InGa$_{3}$O$_{6}$ (P-1) / HSE06 / calculated minimum direct band gap 3.78 eV; vs experimental value: In0.5Ga1.5O3 (alloy, monoclinic beta-Ga2O3 type (dominant), C2/m): band gap = 4.55 eV (film)
BaPb$_{3}$O$_{4}$ (10-12) (P-62c) / r²SCAN+rVV10 / surface energy σ 0.72 J m-2
SrP2O6 (P21/c) / HSE06 / formation energy per atom -2.65 eV/atom; vs experimental value: SrP2O6 (phase not stated): formation enthalpy = -587.5 kcal/mol (derived from vapour pressure data, Knudsen effusion)
Al$_{2}$SnO$_{5}$ (Cmcm), Co interstitial / the study of a defect (r²SCAN, against HSE06's band edges) / ΔH$_{f}$ of the defect at E$_{F}$ = E$_{VBM}$ + E$_{g}$/2 in its most favorable growth limit 0.68 eV / interstitial E$_{f}$ at E$_{F}$ = E$_{g}$/2 (elemental chemical potential) 0.68 eV
fergusonite NdNbO$_{4}$ / r2SCAN / shear modulus G 49 GPa / tensile modulus 130 GPa
Al$_{2}$SbP (I-42d), Li interstitial / a hydrogen-like model (on r²SCAN's band mass) (remark: a hydrogen-like estimate) / donor ionization energy ΔE$_{D}$ from the conduction band edge 0.04 eV / ionization energy of the deepest defect level, measured from the nearer band edge 0.04 eV
GeTe$_{2}$ (211) (I4/mcm) / r²SCAN+rVV10 (remark: perhaps lowered by a distortion) / surface energy σ 0.12 J m-2
Zn$_{4}$Ni$_{5}$Te$_{3}$O$_{18}$ (C2/c) / r²SCAN+U / shear modulus G 68 GPa / tensile modulus 178 GPa
HfSnO4 (Cmmm), gap: G0W0, wavelength: 589, thickness: 500 / G0W0@r²SCAN / calculated G0W0 band gap used for the scissor correction of the spectrum 4.65 eV
CuSnAsTe (R3m) / r²SCAN+rVV10 / mass density 5.97 g/cc / E$_{hull}$ (compound itself excluded from the hull) 20 meV per atom / cohesive energy 3.41 eV/atom / density of states at the Fermi energy 0.17 per eV per atom
B33 TiNi (Cmcm) / r2SCAN / formation energy per atom -0.40 eV/atom; vs experimental value: TiNi (CsCl type, Pm-3m): formation enthalpy = -15.9 kcal/mol (298 K)
MnPd$_{2}$ (I4/mmm) / r2SCAN / shear modulus G 61 GPa / tensile modulus 161 GPa
Hg$_{2}$CdTe$_{3}$ (Cc) / r²SCAN+rVV10 / mass density 7.15 g/cc / E$_{hull}$ (compound itself excluded from the hull) 4 meV per atom / cohesive energy 2.00 eV/atom
NbN (Fm-3m) / r²SCAN+rVV10 / calculated band gap 0.00 eV; vs experimental value: band gap = 0 eV (a metal, no gap)
SrPd2Tl2 (Pnma), (012) surface / r2SCAN / vacuum work function 3.40 eV
Na3GeTe3 (P21/c), (010) surface / the study of adsorption in HSE06 (starting from r²SCAN+rVV10's structures) / HSE06 adsorption energy of CO -0.17 eV
HfF4 (C2/c) / r2SCAN / bulk modulus B 149 GPa
BaAg$_{2}$SiS$_{4}$ (I222) / r2SCAN / mass density 4.56 g/cc / E$_{hull}$ (compound itself excluded from the hull) -26 meV per atom / cohesive energy 4.10 eV/atom
CdI2-type HfSe$_{2}$ / HSE06 / calculated minimum direct band gap 2.26 eV; vs experimental value: smallest direct gap = 2.02 eV (1T, reflectivity)
Ni$_{3}$Te$_{2}$ (P2$_{1}$/m) / r²SCAN+rVV10 / formation energy per atom -0.16 eV/atom
ilmenite-type ZnGeO$_{3}$ (R-3) / TASK / calculated difference between the minimum direct gap and the fundamental gap with the TASK functional 0.15 eV
Mg$_{16}$Ti$_{7}$SnO$_{32}$ (C2), start: r²SCAN / GW (G0W0@r²SCAN) / calculated band gap 6.25 eV
Cd4ZnTe5 (I-4) / r²SCAN+rVV10 / shear modulus G 15 GPa / tensile modulus 41 GPa
HfZrB$_{4}$ (Pmmm) / r2SCAN / surface energy for the energetically favored orientation and termination 3.01 J m-2 / work function of the most stable termination of the lowest-energy surface 4.16 eV